Calculations on MoHfS₃Te [P3m1] (+1.6% (0001) biaxial strain, out-of-plane dimension fixed) with HSEsol yield a density of states within about 0.2 eV of the Fermi level of 0.239 states/eV per atom. Calculations on Cd₂ZnPd₆V₃ [Cmmm] with SevenNet-0 (machine-learned potential) (remark: doubtful: it relaxed to a cell whose proportions differ from the given one's by over 8%) yield a shear modulus (Hill average) of 45.81 GPa, a Young's modulus (Hill average) of 126.2 GPa, a highest zone-centre vibration of the computed cell of 246.0 cm⁻¹, an energy of mixing from VPd2Zn and VPd2Cd in the P4/mmm structure of 4.255 meV/atom, a Poisson's ratio (Hill average) of 0.377 and a longitudinal speed of sound in a polycrystal of 4.917 km/s. Calculations on Si3CO8 [P1] with HSE06 (remark: doubtful) yield a hole mass (harmonic mean over directions) of 5.144 m_e. Calculations on ordered Mo₀.₅W₀.₅S₃ [P4/n] with HSE06 yield a theoretical smallest direct gap of 1.887 eV. With r2SCAN, we obtain for ordered MgS₀.₂₅Te₀.₇₅ [R3m] a hole mass (harmonic mean over directions) of 0.526 m_e. Calculations on Cd3Se2Te [Imm2] with SevenNet-0 (machine-learned potential) (remark: without LO-TO splitting) yield a highest zone-center phonon frequency of 165 cm⁻¹. Calculations on Au₂CdGeS₂Se₂ [C2] with r2SCAN yield a formation energy of -0.4 eV per atom. Calculations on ordered Hg₀.₅Zn₀.₅S₀.₅Te₀.₅ [R3m] with AM05 yield a theoretical band gap of 0.0 eV. Calculations on Co2PtNiAl2 [P4mm] with r2SCAN yield a density of states within about 0.2 eV of the Fermi level of 0.513 states/eV per atom, a spin polarisation near the Fermi level of -13.36 % and a largest spin moment on one atom of 1.688 μB. With MACE-MPA-0+D3(BJ) (machine-learned potential), we obtain for AlLuIn₂Se₅S [P1] a bulk modulus of 63 GPa. With r2SCAN+D3(BJ), we obtain for H₃F₂ [P1] (pressurized to 3 GPa) a density of 1.652 g/cm³, a mean distance to the nearest neighbour of 0.941 Å, a shortest distance from H to its first shell of neighbours of 0.740 Å and a change in volume of -26.02 %. Calculations on Ga₂S₂Se [Cc] (-2% (001) biaxial strain) with HSE06 yield a lattice constant a of 11.22 Å, a lattice constant b of 6.549 Å, a lattice constant c of 7.232 Å, a density of 4.101 g/cm³, a mean distance to the nearest neighbour of 2.271 Å and a shortest distance from Ga to its first shell of neighbours of 2.202 Å. With r2SCAN, we obtain for La₂BaO₂ [I4/mmm] a density of states within about 0.2 eV of the Fermi level of 0.881 states/eV per atom. Calculations on ordered ZnSn₀.₅Si₀.₅As₂ [I4̄] with HSE06 yield a formation energy of -0.3 eV per atom. Calculations on AlZnAsS [R3m] with LDA (remark: doubtful) yield a mean electronic relative permittivity of 7.812 and a long-wavelength refractive index (mean over directions) of 2.795. With PET-OMat-S (machine-learned potential), we obtain for HfZr2Ag [P4/mmm] a shear modulus (Hill average) of 41.02 GPa, a Young's modulus (Hill average) of 108.3 GPa, an elastic constant C11 of 165.7 GPa, an elastic constant C12 of 47.15 GPa, an elastic constant C13 of 89.67 GPa and an elastic constant C33 of 118.5 GPa. With HSE06, we obtain for V₂ZrC₂ [Immm] a bulk modulus of 201 GPa. Calculations on ordered W₀.₅Mo₀.₅Te₀.₅Se₁.₅ [Pm] with r2SCAN+rVV10 yield a volume of 22 Å³ per atom. Calculations on ordered Zn₀.₅Hg₀.₅TiO₃ [R3] (+2.4% strain along [0001], no Poisson relaxation) with LDA yield an energy relative to the unstrained cell of 4.140 meV/atom and a uniaxial stress, positive in tension of 4.995 GPa. With LDA, we obtain for ZnAl2SnAs4 [I-42m] a volume of 23 Å³ per atom. With optB88-vdW, we obtain for InAl4As4Sb [Imm2] a theoretical smallest direct gap of 0.886 eV. With PBEsol, we obtain for Ga5AlPBi5 [P3m1] a bulk modulus of 45 GPa. Calculations on In₂La₂O₂Se₃S [Pmc2₁] with PBEsol yield a mean electron effective mass of 0.30 electron masses. With HSE06, we obtain for LuMnNiGe2 [I-4m2] (remark: doubtful) a highest zone-centre vibration of the computed cell of 305.9 cm⁻¹ and an energy of mixing from LuMn2Ge2 and LuNi2Ge2 in the I4/mmm structure of -0.084 meV/atom. Calculations on CaMgS2 [Cmcm] with PET-MAD-S 1.6 (machine-learned potential) yield an energy relative to the R-3m structure of 72.02 meV/atom. Calculations on lonsdaleite silicon with r2SCAN (remark: without LO-TO splitting) yield a highest zone-center phonon frequency of 514 cm⁻¹. As measured, it has a highest zone-centre phonon of 516 cm⁻¹ (4-layer polytype, powder, Raman at room temperature). With optB88-vdW, we obtain for Au₂NbTaLa [I4̄m2] a density of states within about 0.2 eV of the Fermi level of 1.257 states/eV per atom. With r2SCAN+rVV10, we obtain for CrZr₄ [R3̄m] a volume of 20 Å³ per atom. Calculations on EuGe2-type barium disilicide (+2.4% strain along [0001], no Poisson relaxation) with PBEsol (remark: without LO-TO splitting) yield a highest zone-center phonon frequency of 407 cm⁻¹. Experimentally, BaSi2 (orthorhombic, Pnma) has a highest zone-centre phonon of 486 cm⁻¹ (film, Raman microscopy). With PBEsol, we obtain for scheelite-type PWO [I4₁/a] (initially C2/c) (remark: without LO-TO splitting) a highest zone-center phonon frequency of 899 cm⁻¹. When it is measured, the highest zone-centre phonon is 906 cm⁻¹ (scheelite, 300 K, Raman scattering). Calculations on La₂SrO₄ [C2/m] with rVV10 yield a mean electron effective mass of 0.63 electron masses. Calculations on gallium vanadate (GaVO₄) [Fd3̄m] with PBEsol yield a theoretical smallest direct gap of 3.291 eV.